Simulation summary

Formula & Space group & System & Method & Remark & Result & experiment \\
\hline
MgS (magnesium monosulfide) & F-43m & - & DD-r2SCANH & - & computed band gap 5.57 eV & - \\
TiZr3Nb2N6 & P-6m2 & - & r²SCAN & - & volume 11.1 Å³/atom & - \\
Mo$_{6}$Sn$_{2}$O (molybdenum tin oxide) & P-3m1 & - & r2SCAN+rVV10 & doubtful: it includes the strain energy of another functional's geometry & formation energy -0.05 eV/atom & - \\
C$_{4}$NbSi$_{2}$Ta & P3m1 & (10-10)-plane biaxial strain: -4.5% & HSE & - & energy relative to the unstrained cell 74.77 meV/atom; mean in-plane stress, positive in tension -23.00 GPa & - \\
TaAu & Cmme & - & mBEEF & - & volume 17.0 Å³/atom & - \\
Ga$_{2}$NP & P3m1 & (10-10)-plane biaxial strain: +1.2% & GGA-PBEsol & - & computed band gap 0.00 eV & - \\
ZnTl$_{2}$SnSb$_{4}$ (zinc thallium tin antimonide) & I-42m & - & MACE-MPA-0 (machine-learned potential) & - & elastic constant C44 17.62 GPa; Poisson's ratio (Hill average) 0.361; longitudinal speed of sound in a polycrystal 3.019 km/s; transverse speed of sound in a polycrystal 1.407 km/s; elastic Debye temperature 144.1 K & - \\
PbTe (lead monotelluride) & P6$_{3}$/mmc & (11-20)-plane biaxial strain: +2.4% & rev-vdW-DF2 & - & volume 37.4 Å³/atom & unstrained PbTe (Fm-3m): volume 33.61 Å³/atom (298 K, diffraction) \\
CGeLaPd & P4/nmm & - & MACE-MPA-0 (machine-learned potential) & - & lowest optical phonon at the zone centre (negative if imaginary) 61.04 cm⁻¹ & - \\
PtAg$_{3}$ intermetallic & Pm-3m & - & rVV10 & - & formation energy -0.01 eV/atom & - \\
V$_{3}$Se$_{2}$ (vanadium selenide) & I4/mmm & - & r2SCAN+rVV10 & - & volume 16.4 Å³/atom & - \\
H$_{2}$SSr$_{2}$ & P-3m1 & - & HSE & - & density 3.289 g/cm³; mean distance to the nearest neighbour 2.610 Å; lattice constant a 4.213 Å; lattice constant c 6.873 Å; mean distance from the Sr site to its 4 nearest neighbours 2.567 Å & - \\
GeSiSn & P-1 & - & vdW-DF2 & - & density of states within about 0.4 eV of the Fermi level 0.050 states/eV per atom & - \\
ordered ZnZr$_{0.5}$Ti$_{0.5}$ & P4mm & - & GGA-PBEsol & - & lowest optical phonon at the zone centre (negative if imaginary) 116.7 cm⁻¹; resistivity from phonons at 300 K (in the basal plane) 34.26 μΩ cm; resistivity from phonons at 300 K (along c) 68.46 μΩ cm; electron-phonon coupling constant λ 0.642; electrons' mean free path at 300 K 3.650 nm & - \\
Cu7Ge & Fm-3m & +2.25% shear strain between [110] and [001] & optB88-vdW & - & density of states within about 0.2 eV of the Fermi level 0.268 states/eV per atom; energy relative to the unstrained cell 1.377 meV/atom; shear stress 1.611 GPa & - \\
stannite Cu2HgGeS4 & I-42m & -1.5% uniaxial strain along [110] & PBE0 & - & volume 20.0 Å³/atom & unstrained Cu2HgGeS4 (I-42m): volume 19.84 Å³/atom (diffraction) \\
ordered In$_{0.5}$Al$_{0.5}$Se & Cm & - & PET-OMAD-S+D3(BJ) (machine-learned potential) & doubtful: it relaxed to a cell whose proportions differ from the given one's by over 8% & volume 23.8 Å³/atom & - \\
CaAl2GaSi & I4mm & - & r2SCAN+SOC & - & density of states within about 0.2 eV of the Fermi level 0.416 states/eV per atom & - \\
Mg$_{2}$Pb$_{3}$ intermetallic & R-3m & under +1.2% shear between [0001] and [11-20] & r²SCAN & without LO-TO splitting & highest zone-center phonon 204 cm-1 & - \\
Al$_{4}$AsS$_{3}$ & I4/mmm & +3.6% uniaxial deformation along [001] & GGA-PBEsol & without LO-TO splitting & highest zone-center phonon 309 cm-1 & - \\
ordered Hg$_{0.75}$Zn$_{0.25}$Se & R3m & - & HSE & - & computed smallest direct gap 0.204 eV & - \\
CsYIn$_{2}$Br$_{6}$ (cesium yttrium indium bromide) & R3 & - & r²SCAN & without LO-TO splitting & highest zone-center phonon 177 cm-1 & - \\
Ba2CuAu & P63/mmc & +1.5% uniaxial strain along [1-100], other dimensions held & GGA-PBEsol & - & density of states within about 0.2 eV of the Fermi level 0.667 states/eV per atom; energy relative to the unstrained cell 1.249 meV/atom; uniaxial stress, positive in tension 0.718 GPa & - \\
Mo$_{2}$Ge (molybdenum germanide) & P-31m & - & HSE & - & formation energy 0.45 eV/atom & - \\